Computed values

ordered Ba₀.₅Ca₀.₅Ga₂P₂ (P3̄m1, No. 164), neutral F interstitial, vs. pure elements, 30 atoms/cell by PET-MAD-S 1.6 (machine-learned potential) => defect formation enthalpy ΔH_f -3.75 eV
PtSnS₄ (P2/m, No. 10) by LDA (VWN) => electron effective mass m* 0.45 m_e
Mg₄CoO₅ (Immm, No. 71) by PBE => formation enthalpy -2.30 eV per atom
ZnZrHf, (110)-cut slab, thickness ≈ 9 Å by RPBE => electronic density of states near the Fermi level (within about 0.2 eV) 1.048 states/eV per atom
Pd3P2S8 (P-3m1), In substituting for Pd, 16.7% In by r²SCAN+rVV10 => computed widest gap in the density of states around E_F 0.593 eV, computed energy of the lowest unoccupied state relative to the highest occupied state 0.000 eV [measured: undoped Pd3P2S8 (trigonal layered kagome, P-3m1): band gap 2.0 eV (single crystal, optical transmittance)]
rhombohedral LaOF (R3̄m, No. 166), (112̄0) slab, 4.0 Å thick by PBEsol => conduction band minimum below the vacuum level 1.29 eV
VTaN (P4/nmm, No. 129), neutral N self-interstitial, vs. pure elements, 24 atoms/cell by PBEsol => defect formation enthalpy ΔH_f -1.06 eV
Pt₃Pd₂La (Cmmm, No. 65) by PET-OMat-S (machine-learned potential) => shear sound speed (polycrystalline) 2.033 km s⁻¹, Debye characteristic temperature from elastic data 254.8 K
CaH₂O₂, 2D sheet by HSE06@PBE => E_vac − E_VBM 6.36 eV
ordered MoS₀.₇₅SeTe₀.₂₅ (Pm, No. 6), neutral Te antisite on the Se site (site 1 of 4), 24-atom host supercell by r²SCAN+D3(BJ) => computed widest gap in the density of states around E_F 0.699 eV, computed energy of the lowest unoccupied state relative to the highest occupied state 0.699 eV
AlN, (101̄0)-cut slab, thickness ≈ 14 Å by PBE+D3 => E_vac − E_VBM 5.68 eV
Ge2SiC (Pmm2), B substituting for C, 1 in 8 by GFN1-xTB (tight binding) (remark: doubtful: it relaxed to a cell whose proportions differ from the given one's by over 8%) => electronic density of states near the Fermi level (within about 0.4 eV) 0.161 states/eV per atom
SnVS₂Se₂ (Pm, No. 6) by PBE+D3(BJ) => electronic density of states near the Fermi level (within about 0.2 eV) 0.464 states/eV per atom, spin polarisation near the Fermi level 45.91 %, largest atomic spin magnetic moment 0.814 μB
Cu₇InO₄ (P2/m, No. 10), neutral Cu monovacancy (site 2 of 4), vs. pure elements, 24 atoms/cell by MACE-MPA-0 (machine-learned potential) => defect formation enthalpy ΔH_f -0.28 eV
MoZr₃C₄ (R3̄m, No. 166), neutral C monovacancy (next to 6 Zr), 32-atom host supercell by PBEsol => electronic density of states near the Fermi level (within about 0.4 eV) 0.292 states/eV per atom
ordered In₀.₅Ga₀.₅P (Cm, No. 8) by GW (G0W0 from PBEsol) => computed bandgap 1.45 eV [measured: In0.5Ga0.5P (phase not stated): band gap 1.83 eV (p-type)]